We ran HSE06@PBE on a 2D form of S$_3$Sb$_2$ (space group C2/m, No. 12) (1L) and found that its ionization energy is 6.51 eV.
When the (111) face of cubic H$_2$Ti (d$_{slab}$ = 15.3 Å) is calculated with GGA-PBEsol (remark: doubtful: it includes the strain energy of another functional's geometry), the surface energy is 1.58 J m⁻².
We ran HSE on a sheet of ZnPTe3 (space group C2/m) (2 layers) and found that its ionization energy is 5.24 eV.
When H replacing O (H$_{O}$) (site 3 of 6) in ordered Mg$_{0.5}$Zn$_{0.5}$O (space group Cm, No. 8) (1 out of 18) is calculated with GGA-PBEsol, the length of lattice vector a is 11.84 Å, the cell parameter along the b axis is 3.269 Å, the c lattice constant is 7.664 Å, the average nearest-neighbor distance at the 4-coordinate dopant site is 2.087 Å and the relative change in mean atomic volume is 1.012 %.
When GaAs0.6P0.4 (alloy, F-43m) is measured, the band gap is 1.91 eV (300 K). We ran HSE06@PBE on Ga5P2As3 (space group Imm2) and found that its calculated minimum direct energy gap is 1.797 eV.
We ran r²SCAN on the (11-20) face of CoRu (space group R-3m, No. 166) (d$_{slab}$ = 5.2 Å) (remark: doubtful: it includes the strain energy of another functional's geometry) and found that its surface energy is 2.58 J m⁻².
We ran GGA-PBE on the (0001) face of ilmenite-type GeMgO$_3$ (d$_{slab}$ = 9.3 Å) and found that its ionization energy is 5.79 eV.
When the (11-20) face of BiCu (space group P6$_3$/mmc, No. 194) (d$_{slab}$ = 6.6 Å) is calculated with WC, the vacuum work function is 4.31 eV.
We ran r²SCAN on CdMg$_5$Se$_7$Zn (space group Imm2, No. 44) and found that its calculated maximum bandgap in the neighbourhood of the Fermi energy is 0.788 eV and its calculated gap between the highest occupied and lowest unoccupied levels is 0.788 eV.
We ran SevenNet-0 (machine-learned potential) on a neutral Sc vacancy (site 3 of 4) in Sc4In3N7 (space group Cm) (42-atom cell, from the pure elements) and found that its formation energy E$_f$ is 6.14 eV.
We ran PET-OMAD-S+D3(BJ) (machine-learned potential) on the (0001) face of AlGaO$_3$ (space group R-3, No. 148) (d$_{slab}$ = 17.7 Å) and found that its surface energy is 1.55 J m⁻².
We ran r²SCAN on Ba$_4$O$_8$PbSn (space group Cmmm, No. 65) (remark: doubtful: the cell and its end members may not have kept one structure) and found that its alloy formation enthalpy from the I4/mmm parent compounds Ba$_2$PbO$_4$ and Ba$_2$SnO$_4$ is 0.886 meV atom⁻¹.
We ran r2SCAN+D3(BJ) on Cl$_2$P$_2$TiZr (space group Pm, No. 6) and found that its heat of formation is -1.26 eV per atom.
When Ta substituting for W in WMoSe2Te2 (space group P-6m2) (1 in 4) is calculated with GGA-PBE, the calculated maximum bandgap in the neighbourhood of the Fermi energy is 0.450 eV and the calculated gap between the highest occupied and lowest unoccupied levels is 0.000 eV.
In experiments on CdSe (hexagonal, P63mc), the electron affinity is 4.95 eV. We ran GGA-PBEsol on the (110) face of zinc blende CdSe (space group F-43m, No. 216) (d$_{slab}$ = 11.0 Å) and found that its electron affinity χ is 4.59 eV.
When B replacing C (B$_{C}$) in 211 MAX phase AlCZr$_2$ (1 out of 8) is calculated with GGA-PBEsol, the DOS near E$_F$ (about ±0.4 eV) is 0.488 states/eV per atom.
When a neutral N-site vacancy (V$_{N}$) (next to 1 Si) in N$_2$SiZn (space group P3m1, No. 156) (-0.75% biaxial strain in the (0001) plane of the ordered structure, 36-atom supercell) is calculated with DFT-LDA, the net spin magnetic moment per cell is 0.969 Bohr magnetons and the maximum local spin moment is 0.272 Bohr magnetons.
We ran GGA-PBEsol on ordered In$_{0.6}$Ga$_{0.4}$As (space group Imm2, No. 44) (remark: doubtful) and found that its θ$_D$^el is 268.0 K.
When the (110) face of HfN$_3$Zr$_2$ (space group I4/mmm, No. 139) (d$_{slab}$ = 4.6 Å) is calculated with PET-OMAD-S (machine-learned potential), the surface energy is 1.46 J m⁻².
We ran revPBE+D3(BJ) on a 2D form of BiS$_3$Sb$_3$Te$_3$ (space group Cm, No. 8) (2-layer stack) (remark: doubtful) and found that its ionization energy is 5.72 eV.
We ran GGA-PBEsol on the (11-20) face of CHf$_2$N$_3$Zr$_2$ (space group R3m, No. 160) (d$_{slab}$ = 6.4 Å) and found that its surface energy is 3.17 J m⁻².
Measurements on ZrO2 (P21/c) find a formation enthalpy of -261.5 kcal/mol, or -3.78 eV/atom (monoclinic, 298 K). We ran GGA-PBE on monoclinic ZrO2 (space group P21/c) (remark: doubtful: it includes the strain energy of another functional's geometry) and found that its heat of formation is -3.45 eV per atom.
When bcc Ta is calculated with DFT-LDA, the DOS near E$_F$ (about ±0.2 eV) is 1.383 states/eV per atom and the mean Fermi velocity ⟨v$_F$⟩ is 5.884 10⁵ m/s.
In the lab, TaC (phase not stated) shows a mean surface energy of 1.29 J/m² (1373 K). When the (110) surface of rock-salt TaC (space group Fm-3m) (6.3 Å film) is calculated with r2SCAN+rVV10 (remark: doubtful: it includes the strain energy of another functional's geometry), the surface energy is 3.76 J m⁻².
When Pb$_2$S$_3$Sn (space group I4/mmm, No. 139) is calculated with GGA-PBE, the length of lattice vector a is 4.212 Å, the c lattice constant is 17.86 Å, the D$_{calc}$ is 6.593 g/cm3, the ⟨d$_{NN}$⟩ is 2.943 Å and the minimum distance between any two atoms is 2.922 Å.
When the (001) face of CrF$_2$ (space group P2$_1$/c, No. 14) (d$_{slab}$ = 9.4 Å) is calculated with GGA-PBEsol, the total magnetic moment per atom is 1.33 μB/atom.
When the (100) surface of Sr2HfTiO6 (space group I4/m) (8.4 Å film) is calculated with GGA-PBEsol, the electron affinity χ is 3.13 eV.
We ran PET-OMat-S (machine-learned potential) on ordered MoAs$_{0.5}$P$_{0.5}$ (space group Pmc2$_1$, No. 26) and found that its softest optical mode frequency at q = 0 (negative if unstable) is 130.5 cm-1.
When CoFe$_2$Pd (space group P4/mmm, No. 123) is calculated with GGA-PBE, the volume is 12.8 Å³ per atom.
When 2H-NbS$_2$ is calculated with optB88-vdW, the volume is 20.0 Å³ per atom.
We ran PET-MAD-S 1.6 (machine-learned potential) on the (11-20) face of ordered Sc$_{0.75}$Al$_{0.25}$N (space group R-3m, No. 166) (d$_{slab}$ = 7.8 Å) and found that its surface energy is 3.00 J m⁻².
When the (100) face of AsBeLi (space group P4/nmm, No. 129) (d$_{slab}$ = 5.6 Å) is calculated with GGA-PBE, the electron affinity χ is 3.75 eV.